Calculated properties

We ran HISS on α-Ti in P63/mmc (-1.2% isotropic strain within the (10-10) plane) (remark: without LO-TO splitting) and found that its maximum zone-center phonon frequency (no LO-TO splitting) is 198 cm⁻¹.
Experimentally, unstrained AlAs (zinc blende, F-43m) has a highest zone-centre phonon of 363 cm⁻¹ (Raman). When NiAs-type AlAs in P63/mmc (-2.4% isotropic strain within the (0001) plane) is calculated with r²SCAN (remark: without LO-TO splitting), the maximum zone-center phonon frequency (no LO-TO splitting) is 380 cm⁻¹.
When the Ta-Mn-Ir-Al compound TaMnIrAl in F-43m (-0.75% strain applied along the [111] axis) is calculated with LDA (remark: without LO-TO splitting), the maximum zone-center phonon frequency (no LO-TO splitting) is 328 cm⁻¹.
When O6 Ra2 Te1 Zn1 in Fm-3m is calculated with PET-MAD-S 1.6 (machine-learned potential) (remark: without LO-TO splitting), the maximum zone-center phonon frequency (no LO-TO splitting) is 606 cm⁻¹.
We ran SOGGA on Cd3Zn2Sn in P4/mmm (remark: without LO-TO splitting) and found that its maximum zone-center phonon frequency (no LO-TO splitting) is 149 cm⁻¹.
When Sc2RuMg in P4/mmm (at 1.5 GPa) is calculated with PET-OMat-S (machine-learned potential) (remark: without LO-TO splitting), the maximum zone-center phonon frequency (no LO-TO splitting) is 287 cm⁻¹.
We ran SevenNet-l3i5 (machine-learned potential) on CsCl-type PdIn (remark: without LO-TO splitting) and found that its maximum zone-center phonon frequency (no LO-TO splitting) is 124 cm⁻¹.
When Cs2KCoH6 (cesium potassium cobalt hydride) in Fm-3m is calculated with LDA (remark: without LO-TO splitting), the maximum zone-center phonon frequency (no LO-TO splitting) is 1799 cm⁻¹.
When KTlI2 (potassium thallium iodide) in R3m (+1.5% strain applied along the [11-20] axis) is calculated with PBEsol (remark: without LO-TO splitting), the maximum zone-center phonon frequency (no LO-TO splitting) is 109 cm⁻¹.
When Al3 In4 N1 P6 in R3m (lattice fixed to that of Ga4Al3NP6) is calculated with SevenNet-0 (machine-learned potential) (remark: without LO-TO splitting), the maximum zone-center phonon frequency (no LO-TO splitting) is 492 cm⁻¹.
We ran PBEsol on V3Te4 (vanadium telluride) in P63/m (remark: without LO-TO splitting) and found that its maximum zone-center phonon frequency (no LO-TO splitting) is 293 cm⁻¹.
When Cs2PoBrCl5 in I4mm (+3% biaxial strain in the (100) plane) is calculated with r2SCAN+D3(BJ)-ATM (remark: without LO-TO splitting), the maximum zone-center phonon frequency (no LO-TO splitting) is 276 cm⁻¹.